We ran r2SCAN+rVV10 on sodium dysprosium oxide (NaDyO2) (Fd-3m) and found that its volume is 13.6 Å³/atom.

When NiRuGa2 (Fm-3m) is calculated with DFT (r2SCAN), the volume is 12.8 Å³/atom.

When lithium nickel cobalt oxide (Li2NiCoO4) (P2/m) is calculated with r2SCAN+U, the volume is 8.2 Å³/atom.

In experiments on PbZrO3 (Pbam), the volume is 14.25 Å³/atom (300 K, diffraction). We ran DFT (r2SCAN) on PbZrO3 (lead(II) zirconate) (Pnma) and found that its volume is 14.1 Å³/atom.

We ran DFT (r2SCAN) on Si4N5 (C2/m) and found that its volume is 11.2 Å³/atom.

We ran hybrid DFT (HSE06) on LaAsO4 (lanthanum orthoarsenate) (I4_1/amd) and found that its volume is 14.9 Å³/atom.

When magnesium gallium tungsten oxide (Mg3Ga2W4O18) (P321) (NSP calculation) is calculated with DFT (r2SCAN), the volume is 10.9 Å³/atom.

We ran DFT (r2SCAN) on Ac4FeAl3O12 (Im-3m) and found that its volume is 11.8 Å³/atom.

When Ni4GeO6 (Pmma) is calculated with hybrid DFT (HSE06), the volume is 9.8 Å³/atom.

We ran DFT (r2SCAN) on lanthanum copper rhodium oxide (La7Cu6RhO21) (P-1) and found that its volume is 11.7 Å³/atom.

When In31CmO48 (R-3) is calculated with DFT (r2SCAN), the volume is 13.2 Å³/atom.

When molybdenum indium carbide (Mo2In2C) (P6_3/mmc) is calculated with DFT (r2SCAN), the volume is 16.6 Å³/atom.